Simulation summary

elemental silicon (Si) was studied in LDA, where its compression modulus equals 96 GPa. When it is measured, the bulk modulus is 97.7 GPa.
Within GGA-PBEsol, ScN in Fm-3m (on the lattice of TiN) is found to have a compression modulus of 421 GPa. Experiment gives ScN (Fm-3m) a bulk modulus of 221 GPa (powder, synchrotron XRD in a diamond anvil cell to 53.9 GPa).
Within PET-MAD-S 1.6 (machine-learned potential), ordered Sn0.25Ge0.5625Si0.1875 in No. 156 is found to have a compression modulus of 57 GPa.
fcc titanium was studied in revPBE, where its compression modulus equals 103 GPa. As measured, Ti (hcp alpha phase, P63/mmc) has a bulk modulus of 114 GPa (compression experiment).
Within SevenNet-l3i5 (machine-learned potential), ordered Sn0.25Ge0.75Se in No. 6 is found to have a compression modulus of 32 GPa.
MgZn5Se6 in No. 8 was studied in MACE-MPA-0 (machine-learned potential), where its compression modulus equals 55 GPa.
Within PET-OMat-S (machine-learned potential), Ti4V2CN in No. 164 is found to have a compression modulus of 148 GPa.
Cd2Co3Ni3C2 in No. 115 was studied in PET-OMat-S (machine-learned potential), where its compression modulus equals 192 GPa.